First-principles data

crystal & symmetry & case & functional & result & experimental value \\
\hline
GeO2 & P-31m & - & r2SCAN+U & volume per atom 9 A^3/atom & GeO2 (P42/mnm): volume = 9.23 Å³/atom (diffraction) \\
W$_4$Nb & R-3m, no. 166 & (12-35)-oriented surface & r2SCAN meta-GGA & vacuum work function 4.1 eV & - \\
NiBa$_3$O$_5$ & I4/mcm, no. 140 & - & r2SCAN meta-GGA & magnetization M 0.4 μ_B/atom & - \\
chalcopyrite CdSiSb$_2$ & - & temperature: 300 & Boltzmann equation in PBEsol & mean κ$_L$ at 300 K (BTE, PBEsol) 5.22 W/(m K); lattice thermal conductivity along the least conductive direction at 300 K (BTE, PBEsol) 4.96 W/(m K); ratio of κ$_{ph}$ in the most conductive direction to that in the least conductive (300 K, Boltzmann equation, PBEsol) 1.08; average phonon linewidth-to-frequency ratio at 300 K from the Boltzmann transport equation with PBEsol 1.17 %; κ$_C$/(κ$_P$ + κ$_C$) at T = 300 K (PBEsol phonon BTE) 1.83 % & - \\